Q: What does DFT-r2SCAN give for Fe3Zn4 (No. 176)?
A: The average volume per atom is 12.8 A^3/atom.

Task: estimate the DFT-r2SCAN result for Zintl phase NaTl.
Answer: average volume per atom 26.1 A^3/atom
Measurements on it find a volume of 25.97 Å³/atom (diffraction).

Task: estimate the DFT-r2SCAN result for ZrAgZn (No. 107).
Answer: average volume per atom 17.9 A^3/atom

Q: What does DFT-HSE06 give for Ca2LaSnN (No. 123)?
A: The average volume per atom is 24.5 A^3/atom.

Q: What does r2SCAN+rVV10 give for Cu2BeSnS4 (I-42m)?
A: The average volume per atom is 18.1 A^3/atom.

Q: What does DFT-r2SCAN give for ordered FeGe0.5Si0.5 (No. 123)?
A: The average volume per atom is 10.9 A^3/atom.

Q: What does DFT-HSE06 give for Cd2ZnSe2S (No. 44)?
A: The average volume per atom is 25.7 A^3/atom.

Q: What does DFT-r2SCAN give for Y2O2(O2) (No. 12)?
A: The average volume per atom is 12.8 A^3/atom.
When Y2O2(O2) (P21/c) is measured, the volume is 17.16 Å³/atom (diffraction).